DFT results

compound; symmetry; case; experiment; theory; remark; result
rhombohedral AlCu; R-3m; (10-11)-oriented surface, slab thickness = 9.6 Å; -; r2SCAN; -; work function 4.23 eV
tetragonal Cu3FeSb2; P4mm; -; -; PBE; -; net magnetic moment 0.45 μB/atom
trigonal FeI3; P-31m; C(i)^0 defect, 24-atom host supercell, Fe-rich regime; -; PET-OMat-S (machine-learned potential); doubtful: it includes the strain energy of another functional's geometry; formation energy 2.21 eV
InSb-I; -; (1 1 0)-oriented surface, slab thickness = 7.0 Å; -; PBE; -; surface energy 0.37 J/m2
cubic NiSiTa; F-43m; (1 1 0)-oriented surface, slab thickness = 9.9 Å; -; PBE; -; density of states within about 0.2 eV of the Fermi level 0.387 states/eV per atom
Mn2SiGe; P21; (100) surface, 4.6 Å film; -; PBE; -; net magnetic moment 1.19 μB/atom
trigonal Ga2NP; P3m1; C(P) defect, 1-in-9 replacement; -; LDA; doubtful: it includes the strain energy of another functional's geometry; substitution energy 1.27 eV
trigonal As3BrCl2Zn6; P31m; (10-10)-oriented surface, slab thickness = 12.3 Å; -; PBEsol; -; electron affinity 4.24 eV
wurtzite AlAs; P63mc; (11-20)-oriented surface, slab thickness = 12.0 Å; bulk AlAs (zincblende, F-43m): smallest direct gap = 3.0 eV; PW91; -; theoretical smallest direct gap 1.642 eV
monoclinic GeSiSn2; C2/m; -; -; PBE; -; volume 28.7 Å³/atom
monoclinic CuNi; C2/m; (1 0 0)-oriented surface, slab thickness = 16.2 Å; -; PBEsol; -; "mean distance to the nearest neighbour 2.437 Å; distance between the film's outermost nuclei 14.24 Å; shortest distance between two atoms 2.397 Å"
Heusler Co2SnTi; Fm-3m; -; -; PBE; doubtful: the average over energy may be far from the value at the Fermi level itself, and can even change the other way; spin polarisation near the Fermi level 51.15 %
monoclinic HfSe4Sn; P2/m; -; -; RPBE; -; theoretical band gap 0.00 eV
Ni3S2; -; (10-11) film, about 12 Å thick; -; PBE; -; work function 4.63 eV
orthorhombic MgO4Zn3; Cmc21; -; -; MACE-MPA-0 (machine-learned potential); -; volume 12.3 Å³/atom
CuAu-ordered Ga2AsP; P-4m2; -; -; PBE+D3; -; volume 22.2 Å³/atom
rhombohedral GeS; R3m; (11-20)-oriented surface, slab thickness = 11.3 Å; GeS (Pnma): electron affinity = 4.11 eV (photoemission ionisation energy minus band gap); BLYP; -; electron affinity 3.70 eV
SnGeSiN4; P21/m; -; -; PET-OMat-S (machine-learned potential); without LO-TO splitting; highest zone-center phonon frequency 935 cm-1
monoclinic CrP2Se8V; C2; sheet, 2L; -; HSE06; -; largest spin moment on one atom 3.206 μB
monoclinic MoS2Te2W; Cm; sheet, 1-layer-thick film; -; rev-vdW-DF2; -; electron affinity 3.94 eV
monoclinic Ge2InO7Sc; C2; -; -; r2SCAN; doubtful: it includes the strain energy of another functional's geometry; formation energy -2.31 eV/atom
monoclinic HfN3NbTi; C2; -; -; r2SCAN; -; density of states within about 0.4 eV of the Fermi level 0.362 states/eV per atom
tetragonal N5Ti4Zr4; P-4m2; -; -; r2SCAN; -; "lattice constant a 4.416 Å; lattice constant c 9.044 Å"
monoclinic GeO4Sn; P21/c; (0 1 0)-oriented surface, slab thickness = 9.8 Å; -; PBE; -; ionization energy 7.54 eV